Simulation summary

HfCrB4 [Cmmm, No. 65] by PBE → bulk modulus 258 GPa
GdMgIr4 [F-43m, No. 216] by r2SCAN → bulk modulus 209 GPa
Li3AlO3 [P-31m, No. 162] by r2SCAN → bulk modulus 105 GPa
beta-antimony tetroxide [C2/c, No. 15] by r²SCAN+rVV10 → bulk modulus 109 GPa; vs experiment: bulk modulus 105 GPa (powder, 296 K, synchrotron XRD in a diamond anvil cell)
Na2CaCdSb2 [Pmc21, No. 26] by r²SCAN+rVV10 → bulk modulus 35 GPa
Cs2LiScCl6 [R-3m, No. 166] by r²SCAN+rVV10 → bulk modulus 24 GPa
NaB3C [P4/mbm] by r2SCAN → bulk modulus 161 GPa
IrPSe [Pmn21, No. 31] by r2SCAN → bulk modulus 178 GPa